First-principles data

CdCoF4 (Cmmm, #65), no spin / PBEsol / V/N: 13 Å³ per atom
In4Te2SeS (P3m1, #156) / SevenNet-l3i5+D3(BJ) (machine-learned potential) / V/N: 32 Å³ per atom
Y2Re4SiGeC2 (Amm2) / PBEsol / V/N: 16 Å³ per atom
InTe (P63/mmc), +0.75% uniaxial strain along [11-20] / r²SCAN+rVV10 / V/N: 36 Å³ per atom [measured: unstrained InTe (Fm-3m): volume 29.22 Å³/atom (diffraction)]
In6GaSbAs6 (R3m, #160) / PBEsol / V/N: 28 Å³ per atom
antifluorite sodium oxide, +2.4% biaxial strain in the (110) plane / PBE / V/N: 15 Å³ per atom [measured: unstrained Na2O (Fm-3m): volume 14.25 Å³/atom (diffraction)]
HfSn3Se8 (Cmmm, #65), at 1.5 GPa / r2SCAN / V/N: 25 Å³ per atom
MgZnO2 (P3m1, #156), at 15 GPa / r2SCAN / V/N: 11 Å³ per atom
Ga2Ge2O7 (Fd-3m, #227) / PBE / V/N: 10 Å³ per atom
Sn2ScTaO6 (Fm-3m, #225), at 20 GPa / LAK / V/N: 12 Å³ per atom
Sn2ZrTiO6 (Amm2, #38), -0.75% biaxial strain in the (001) plane / r2SCAN / V/N: 14 Å³ per atom
Mg4CuO5 (I4/mmm, #139), -1% biaxial strain in the (001) plane / PBEsol / V/N: 9 Å³ per atom